Computed values

formula, space group, case, method, result, expt.
cubic LaAlO3, Pm-3m, "+2% biaxial strain in the (001) plane, other dimensions held", hybrid DFT (HSE06), theoretical bandgap energy 4.6 eV, unstrained LaAlO3 (perovskite): band gap = 5.6 eV (d-state bandgap)
Na3Cl2Br, P-6m2, +1.5% biaxial strain in the (0001) plane, PW91, cell volume per atom 25 Å³ per atom, -
MgCdZn2O4, P3m1, (0001) plane strained biaxially by -0.75%, DFT-PBEsol, directionally averaged hole effective mass (harmonic mean) 0.467 m_e; energy relative to the unstrained structure 0.873 meV atom⁻¹; mean in-plane stress (negative in compression) -1.291 GPa, -
ε-indium(II) selenide, P-6m2, (0001) plane strained biaxially by +1%, B3PW91, theoretical bandgap energy 1.1 eV, "unstrained InSe (P-6m2): band gap = 1.31 eV (4 K, near-band-edge photoluminescence peak)"